First-principles data

Calculations on LaCuAl3 (I4mm) with DFT-r2SCAN yield a density of 4.803 g/cm³, a mean distance to the nearest neighbour of 2.599 Å, a lattice constant a of 4.291 Å, a lattice constant c of 10.64 Å and a mean distance from the Cu site to its 5 nearest neighbours of 2.463 Å.

Calculations on Ba2CaNbO6 (C2/m) with DFT-PBEsol yield a bulk modulus of 112 GPa.

Calculations on Mg3Cu2Se5 (R-3m) with DFT-HSE06 yield a calculated band gap of 0.0 eV.

With rVV10, we obtain for TiP2O6F2 (P-3) a lowest optical phonon at the zone centre (negative if imaginary) of 77.08 cm⁻¹.

With DFT-r2SCAN, we obtain for tetragonal CuScOS (P4/nmm) (remark: doubtful: the pseudopotential, basis or grid may have caused an error) a lowest optical phonon at the zone centre (negative if imaginary) of -38.27 cm⁻¹.

With TM, we obtain for rhombohedral InSc2YN4 (R3m) a mean electron mass of 0.41 m_e.

Calculations on CuO (P42/mmc) (+4.5% biaxial strain in the (100) plane) with DFT-HSE06 (remark: without LO-TO splitting) yield a top optical phonon of 538 cm-1. When unstrained CuO (monoclinic tenorite, C2/c) is measured, the highest zone-centre phonon is 633.5 cm⁻¹ (powder, in situ Raman).

Calculations on hexagonal iron monogermanide (P6/mmm) with PBEsol+DMFT yield a largest lasting moment of a d shell in the paramagnet of 1.200 μB, a largest instantaneous moment of a d shell of 2.017 μB and a mass enhancement of the quasiparticles of 2.945.